At the GGA-PBEsol level, an ultrathin sheet of ordered W0.5Mo0.5S2 (isotropic in-plane strain of +0.5%) shows an E_vac − E_CBM of 4.29 eV.
According to HSE06@PBE, In6GaAlN8 (space group P3m1) (-4.5% uniaxial strain along [0001]) has a computed minimum direct energy gap of 1.404 eV.
According to GGA-PBE, ordered Ga0.8Al0.2P (space group Imm2, No. 44) (under biaxial strain of -3.6% in the (001) plane) has a longest Al bond length in the first coordination shell of 2.350 angstrom and a perpendicular strain ε_⊥ along the (001) normal of 3.061 %.
According to PET-OMat-S+D3(BJ) (machine-learned potential), HfZrSe4 (space group I-4m2) (+3% uniaxial strain along [001], other dimensions held) (remark: without LO-TO splitting) has an ω_max(Γ) of 206 cm^-1.
According to GGA-PBEsol, Nb2TiRe (space group P2/m, No. 10) (under biaxial strain of +2.4% in the (001) plane) has a DOS near E_F (about ±0.2 eV) of 0.998 states/eV per atom, an elastic strain energy of 17.81 meV/atom and a mean biaxial stress (tension positive) of 7.165 GPa.
According to LDA, Ti2AgIn (space group P4mm, No. 99) (uniaxial strain ε = -1% along [100]) has a lowest ω_opt(Γ) (< 0 if imaginary) of 120.0 cm^-1.
At the PET-OMat-S (machine-learned potential) level, TaW3CN3 (space group P3m1, No. 156) shows a volume per atom of 10.6 Å^3/atom.
According to GGA-PBE, Ti3VO6 (space group Pm, No. 6) has a magnetic moment of 0.02 μB/atom.
At the MACE-MPA-0+D3(BJ) (machine-learned potential) level, LiGaO2 (space group I4_1/amd, No. 141) shows a volume per atom of 8.7 Å^3/atom. As measured, LiGaO2 (Pna21) has a volume of 10.75 Å³/atom (diffraction).
At the r²SCAN level, Sr2YFe3O8 (space group P4/mmm, No. 123) shows a magnetic moment of 0.00 μB/atom.
According to GGA-PBEsol, ScSi2TaO8 (space group I-4m2, No. 119) (under biaxial strain of +1.5% in the (110) plane) has an elastic strain energy of 4.992 meV/atom and a mean biaxial stress (tension positive) of 5.171 GPa.
At the HSE level, CdZnSe2 (space group Cm) shows a computed band-gap energy of 1.81 eV. Experiment gives CdZnSe2 (alloy, F-43m) a band gap of 2.1 eV (experimental value quoted from Adachi's 2009 compilation).
At the GGA-PBE level, BaPbTi2O6 (space group P4/mmm, No. 123) (under biaxial strain of +2% in the (110) plane) shows a perpendicular strain ε_⊥ along the (110) normal of -1.233 %.
According to Stillinger-Weber (force field), Zn2SSe (space group P3m1) (+2% biaxial strain in the (0001) plane) has an elastic strain energy of 6.974 meV/atom and a mean biaxial stress (tension positive) of 2.577 GPa.
At the SCAN level, a sheet of As2S3 (+1% uniaxial strain in its plane, at right angles to a shortest lattice vector) shows an E_vac − E_CBM of 3.84 eV.
At the PET-OMat-S (machine-learned potential) level, Hf4Ta3 (space group Imm2, No. 44) shows a volume per atom of 20.6 Å^3/atom.
According to r²SCAN, Ba2HfRuO6 (space group P4/mmm) (+1.6% biaxial strain in the (001) plane, other dimensions held) (remark: not the ground state) has a DOS near E_F (about ±0.2 eV) of 0.239 states/eV per atom, a spin polarisation in the vicinity of the Fermi level of -76.40 %, a largest on-site spin moment of 1.593 μ_B and a mean biaxial stress (tension positive) of 5.794 GPa.
At the r²SCAN level, a sheet of ReMoS4 (on the lattice of ReMoSe4) shows an E_vac − E_F of 4.56 eV.
According to GGA-PBEsol, In2AlAs3 (space group P-3m1, No. 164) has a lowest ω_opt(Γ) (< 0 if imaginary) of 52.80 cm^-1.
At the r²SCAN level, MgGeN2 (space group P3m1, No. 156) shows a m_e* of 0.16 mₑ.
According to HSE06@PBE, α-quartz GeO2 (pressurized to 4.5 GPa) has a computed minimum direct energy gap of 5.428 eV. In the lab, GeO2 (hexagonal, quartz type, P3121) at ambient pressure shows a band gap of 6.6 eV.
At the PBE+D3(BJ) level, TaMoS4 (space group P-6m2, No. 187) (under biaxial strain of +3% in the (0001) plane) shows a perpendicular strain ε_⊥ along the (0001) normal of -0.697 %.
At the WC level, ordered In0.25Ga0.75N (space group Pm-3m, No. 221) (remark: doubtful: it includes the strain energy of another functional's geometry) shows an E_f of 0.01 eV/atom.
At the GGA-PBEsol level, K2LiVS4 (space group Fddd, No. 70) shows an E_f of -1.17 eV/atom.